WSeTe in P-3m1, no. 164 / r²SCAN+D3(BJ) / calculated VBM–CBM gap 0.77 eV
YSc2InN4 in I4/mmm, (100) surface, 11.6 Å film / PET-OMAD-S (machine-learned potential) / surface energy per unit area 1.02 J/m^2
Na3AgC2O6 in P-6m2, no. 187 / HSE03 / calculated VBM–CBM gap 3.13 eV
L12 PtNi3 in Pm-3m, (111) surface, 10.6 Å film / GGA-PBE / electron spin polarization in an energy window around EF -72.09 % / largest atomic spin magnetic moment 0.801 μ_B
MgTiGeO5 in Amm2, no. 38, Cu_Mg center (site 2 of 2), 1-in-6 replacement / PBE0 (remark: doubtful) / calculated max. energy gap near EF 4.405 eV
ordered Sc0.5In0.5N, (100)-oriented slab, approx. thickness: 10 Å, orientation: {110} (parent cubic basis), substitution: Y for outermost Sc / GGA-PBEsol / calculated minimum direct band gap 0.313 eV
SiGe2N4 in P2_1/m, no. 11 / HSE / calculated max. energy gap near EF 4.341 eV / calculated E_gap (HOMO-LUMO) 4.341 eV
chromium fluoride CrF3 in R-3c, no. 167, (10-10) facet, d_slab = 7.1 Å / HSE / electron affinity χ 5.21 eV
sodium lanthanum nickel oxide NaLaNi2O4 in Amm2, no. 38, (010) facet, d_slab = 7.3 Å / MACE-MPA-0 (machine-learned potential) / surface energy per unit area 0.56 J/m^2
ordered Ta0.5Nb0.5C in C2/m, no. 12 / GGA-PBEsol / DOS within ~0.2 eV of EF 0.347 states/eV per atom
zinc-blende AlAs in F-43m, (110) surface, 6.0 Å film / GGA-PBE (remark: doubtful: it includes the strain energy of another functional's geometry) / surface energy per unit area 0.79 J/m^2
Zr5C2N3(100) surface in C2/m, no. 12, d_slab = 7.3 Å / r²SCAN (remark: doubtful: it includes the strain energy of another functional's geometry) / surface energy per unit area 2.03 J/m^2
WGeSi, (100) film, about 8 Å thick, with Ta for the outermost Ge / GGA-PBEsol / WF 4.44 eV
Si2CGe(100) surface in Pmn2_1, no. 31, d_slab = 5.0 Å / GGA-PBE / surface energy per unit area 0.91 J/m^2
ordered Sn0.375Si0.125Ge0.5 in P-43m, no. 215, B_Sn center, 1-in-12 replacement / GGA-PBE / substitution energy E_sub 1.12 eV
potassium rubidium tin oxide KRbSn2O3 in R-3m, no. 166, Sb_Sn center, 1-in-8 replacement / PBEsol+D3 (remark: doubtful) / cell spin magnetic moment 0.376 μ_B / largest atomic spin magnetic moment 0.128 μ_B
GeS, isolated sheet / PBE0@PBE / calculated VBM–CBM gap 3.17 eV
MgCd5S3Se3 in Pm, neutral Se interstitial, 24-atom cell, from the pure elements / GGA-PBE (remark: doubtful: it includes the strain energy of another functional's geometry) / formation energy 2.07 eV
Fe-Co-Ni compound FeCoNi in C2/m, no. 12 / MEAM (force field) / bulk elastic modulus 202 GPa; vs experiment: FeCoNi (alloy, Fm-3m): bulk modulus = 177 GPa (from single-crystal sound velocities)
cobalt nickel silicide CoNiSi2 in P2_1, no. 4, (001) facet, d_slab = 13.3 Å / AM05 (remark: doubtful: it includes the strain energy of another functional's geometry) / surface energy per unit area 1.71 J/m^2
tungsten molybdenum silicide WMo2Si6 in C222, no. 21 / GGA-PBEsol / VRH shear modulus G 159.2 GPa / Young's modulus E in the Hill approximation 386.8 GPa / isotropic Poisson ratio (VRH) 0.215 / polycrystalline P-wave velocity 7.612 km s⁻¹ / polycrystalline transverse sound velocity 4.587 km s⁻¹ / Debye temperature ΘD from the average sound velocity 637.8 K
cadmium nickel oxide CdNi2O4 in I4_1/amd, no. 141 / GGA-PBE / magnetic moment 0.28 μB/atom
potassium nickel fluoride K2NiF4 in Fmmm, no. 69, neutral H_i center, supercell of 28 atoms / PBEsol+U / cell spin magnetic moment 1 μ_B / largest atomic spin magnetic moment 1.837 μ_B
Mg-Au compound Mg3Au in P6_3/mmc, no. 194, (0001) facet, d_slab = 12.8 Å / AM05 / DOS within ~0.2 eV of EF 0.343 states/eV per atom